Calculated properties

With DFT-PBEsol, we obtain for a Cr_Mo^{0} center in V4MoCr3 (Pmmm, no. 47) (supercell size: 32 atoms) a DOS within ~0.4 eV of EF of 0.986 states/eV per atom.
With BEEF-vdW, we obtain for FeCoGa (I4mm, no. 107) a DOS within ~0.2 eV of EF of 0.705 states/eV per atom, a mean magnitude of the group velocity on the Fermi surface of 3.438 10⁵ m/s, a near-EF spin polarization of -42.43 % and a largest single-site spin moment (m_max) of 2.284 μ_B.
With MACE-MPA-0 (machine-learned potential), we obtain for Na2CuN (P4/mmm) (remark: doubtful: the cell and its end members may not have kept one structure) a ΔH_mix relative to Cu3N (Pm-3m) and Na3N (Pm-3m) of -231.7 meV/atom.
Calculations on an I_Te center (site 1 of 4) in TiMoTe4 (P-3m1, no. 164) (sublattice concentration 1/24) with rev-vdW-DF2 yield a substitution energy of -0.7 eV.
Calculations on a Hg_Ga center (9-fold site) in YPd6Ga4 (P-6m2, no. 187) (sublattice concentration 1/12) with DFT-HSE06 yield a DOS within ~0.4 eV of EF of 0.334 states/eV per atom.
With r2SCAN+rVV10, we obtain for a V_Cu^{0} center (8-fold site) in MgCu5 (P6/mmm, no. 191) (supercell size: 36 atoms) a DOS within ~0.4 eV of EF of 0.331 states/eV per atom.
With SCAN+rVV10, we obtain for a (100) slab of FeCuAl (P4/nmm, no. 129) (4.4 Å thick film) (remark: doubtful: it includes the strain energy of another functional's geometry) a surface energy γ of 2.3 J m-2.
Calculations on a (100)-oriented slab of Co3Pt4Ni2 (thickness t ≈ 8 Å (ordered-cell indices), Al substitution at the outermost Pt sites) with DFT-PBEsol yield a theoretical electronic band gap of 0.0 eV.
Calculations on a H_i^{0} center in K2NbCl6 (P-3m1, no. 164) (supercell size: 27 atoms) with DFT-r2SCAN yield a DOS within ~0.4 eV of EF of 0.650 states/eV per atom.
With DFT-r2SCAN, we obtain for a (010) slab of NbCo6Al5 (Cmmm, no. 65) (12.2 Å thick film) (remark: doubtful) a work function of 4.7 eV.
With PET-OMat-S (machine-learned potential), we obtain for Sn substituting for Si in tetragonal SiS2 (I-42d) (1 in 16) a substitution energy of 1.0 eV.
With rev-vdW-DF2, we obtain for a sheet of Hf4ZrS10 (C2/m) (2 layers) an electron affinity χ of 5.4 eV.
Calculations on a Hg_In center in Y5Ag2In (I4/mcm, no. 140) (sublattice concentration 1/4) with DFT-r2SCAN yield a DOS within ~0.4 eV of EF of 1.124 states/eV per atom.
Calculations on a Sn_Al center (12-fold site) in Mn2CoAl3 (P4/mmm, no. 123) (sublattice concentration 1/12) with DFT-PBEsol yield a DOS within ~0.4 eV of EF of 0.513 states/eV per atom, a near-EF spin polarization of -28.84 %, a total spin magnetic moment of the cell of 17.86 μ_B and a largest single-site spin moment (m_max) of 2.281 μ_B.
Calculations on a Pb_Mg center (site 1 of 2) in clinoenstatite-type MgGeO3 (8.33% Pb substitution) with DSH yield a theoretical width of the largest electronic gap close to EF of 4.435 eV and a theoretical HOMO-LUMO gap of 4.435 eV. Experimentally, undoped MgGeO3 (Pbca) has an optical gap of 5.68 eV (polycrystal, 295 K, diffuse reflectance).
With DFT-HSE06, we obtain for a Zr_Sc center (12-fold site) in Sc5Pd2Au (I4/mcm, no. 140) (sublattice concentration 1/20) a DOS within ~0.4 eV of EF of 0.732 states/eV per atom.
With PET-OMAD-S (machine-learned potential), we obtain for the (001) surface of GaAlP2 (P21/m) (19.3 Å film) a surface energy γ of 0.5 J m-2.
Calculations on Na2CrF4 (P21/c) with vdW-DF-C09 yield a largest single-site spin moment (m_max) of 3.667 μ_B.
Calculations on Zr2IrPtSi2 (Pmn21, no. 31) with r2SCAN+rVV10+SOC yield an average volume per atom of 16 Å^3/atom.
With DFT-r2SCAN, we obtain for a (010) slab of WRuCu2Al6 (Amm2, no. 38) (8.5 Å thick film) a DOS within ~0.2 eV of EF of 0.409 states/eV per atom.
Calculations on a Pb_As center (site 2 of 3) in Sr2PtCu3As4 (P-4m2, no. 115) (25% Pb substitution) with rSCAN yield a DOS within ~0.4 eV of EF of 0.333 states/eV per atom.
With DFT (LDA), we obtain for HfNb2Ir9 (P-3m1, no. 164) a DOS within ~0.4 eV of EF of 0.481 states/eV per atom.
With HSE12, we obtain for the (10-10) surface of PtAgBi2 (P-3m1) (3.8 Å film) a theoretical electronic band gap of 0.0 eV.
Calculations on a (10-11) slab of Cr2Mn (P-3m1, no. 164) (9.9 Å thick film) with vdW-DF3-opt1 yield a DOS within ~0.2 eV of EF of 1.335 states/eV per atom.
With DFT-r2SCAN, we obtain for CrCo5 (C2/m) (remark: doubtful; without LO-TO splitting) a maximum zone-center phonon frequency (no LO-TO splitting) of 294 cm⁻¹.
Calculations on ordered Ta0.75Nb0.25NO (Cm, no. 8) with mBJ (remark: doubtful) yield an orientationally averaged effective hole mass (harmonic average) of 1.500 m₀.
Calculations on L12 Fe3Ge with mBEEF yield a DOS within ~0.4 eV of EF of 0.538 states/eV per atom, a near-EF spin polarization of -6.29 % and a largest single-site spin moment (m_max) of 2.486 μ_B. When it is measured, the ordered moment is 2.2 μB (for Fe, magnetization and Mossbauer spectroscopy).
With DFT-PBEsol, we obtain for a Cu_i^{0} center in InGa2B2Sb5 (Cm, no. 8) (30-site supercell, all Δμ = 0 relative to the elemental phases) a ΔEf of 1.2 eV.
With r2SCAN+rVV10, we obtain for a (001) slab of Ag2Al (P4/nmm, no. 129) (12.0 Å thick film) a surface energy γ of 1.5 J m-2.
With DFT-r2SCAN, we obtain for the (10-11) surface of Mg4Zn3 (P63/m) (7.7 Å film) a surface energy γ of 0.8 J m-2.
With HSE12+SOC, we obtain for CaWO4 (P2/c, no. 13) a theoretical electronic band gap of 5.5 eV.
With DFT (LDA), we obtain for a (100)-oriented slab of Mn3Ga2Al2 (thickness t ≈ 8 Å (ordered-cell indices), In substitution at the outermost Al sites) a DOS within ~0.2 eV of EF of 0.731 states/eV per atom, a near-EF spin polarization of -28.45 % and a largest single-site spin moment (m_max) of 3.263 μ_B.